{"formula": "potassium niobium selenide KNbSe2", "sg": "P6_3/mmc", "case": "(0001) biaxial strain, ε = -3%", "xc": "DFT (PBE)", "atomic volume [A^3/atom]": 22.2, "measured": "unstrained KNbSe2 (P63/mmc): volume = 22.34 Å³/atom (diffraction)"}
{"formula": "Co-Ag-Cu compound CoAgCu2", "sg": "R3m", "xc": "EAM (force field)", "G_VRH [GPa]": 32.75, "modulus of elasticity (Hill average) [GPa]": 90.53, "elastic stiffness constant C11 [GPa]": 182.7, "elastic stiffness constant C12 [GPa]": 101.3, "elastic stiffness constant C13 [GPa]": 92.07, "elastic stiffness constant C33 [GPa]": 218.4}
{"formula": "GeO6SnZn2", "sg": "R3", "xc": "DFT (PBEsol)", "lattice parameter a [Å]": 5.160, "lattice parameter c [Å]": 13.58, "ρ [g/cm^3]": 6.649, "mean nearest-neighbour (NN) spacing [Å]": 1.944, "shortest Sn–neighbor distance in the first coordination shell [Å]": 2.041, "longest Sn–neighbour distance in the first coordination sphere [Å]": 2.122}
{"formula": "AlAsGaSb", "sg": "Pm", "xc": "DFT (PBEsol)", "lattice parameter a [Å]": 7.239, "unit-cell edge length b [Å]": 4.182, "lattice parameter c [Å]": 7.250, "ρ [g/cm^3]": 4.706, "mean nearest-neighbour (NN) spacing [Å]": 2.514, "β angle of the conventional unit cell [deg]": 109.4}